Simulation summary

Crystal	Symmetry	System	Theory	Remark	CBM effective mass [mₑ]	observed
C$_4$Br$_4$S$_3$	P$\bar{1}$	-	HLE17	doubtful	2.20	-
ZrMo$_2$O$_8$	C2/m	under uniaxial strain of +1.6% in the [001] direction	DFT-r2SCAN	-	1.01	-
MoSe$_2$	P$\bar{6}$m2	at 1.5 gigapascals	GFN1-xTB (tight binding)	doubtful: it relaxed to a cell whose proportions differ from the given one's by over 8%	1.15	MoSe2 (1H monolayer, P63/mmc): electron mass 0.8 m_e (monolayer, temperature dependence of Shubnikov-de Haas oscillation amplitude)
Lu$_2$Cu$_2$SrPbS$_6$	Amm2	under uniaxial strain of -1.5% in the [100] direction	DFT-HSE06	doubtful	0.61	-
SiC	P3m1	-	revTPSS	-	0.33	SiC (α, P63mc): electron mass 0.6 m_e (averaged effective mass)
t-HfO$_2$	-	under uniaxial strain of -0.8% in the [110] direction	AK13	-	0.92	-
WTeO$_6$	Cmmm	-	DFT-PBEsol	-	0.39	-
Ba3Y4O9	R3	-2% biaxial strain in the (10-10) plane	DFT-PBEsol	-	0.55	-
NaInHfF6	P312	+1% biaxial strain in the (10-10) plane	AK13	doubtful	2.71	-
baddeleyite-type TaNO	-	at 5 gigapascals	DFT-PBEsol	-	0.75	-
Li4CdN2	C2/m	+1.2% biaxial strain in the (0001) plane	r²SCAN+D4	doubtful	0.62	-
ilmenite-type CaSnO$_3$	-	-4.5% (0001) biaxial strain	GLLB-SC	-	0.47	-
stannite-type CuMn2InSe4	I-42m	-1% uniaxial strain along [110]	DFT-HSE06	-	0.20	-
CuCd$_2$ScTe$_4$	Aem2	-	DFT-r2SCAN	-	0.39	-
β-TeO$_2$	Pbca	at 6 gigapascals	vdW-DF2	-	0.59	-
YbFCl	P4/nmm	-	WC	-	0.80	-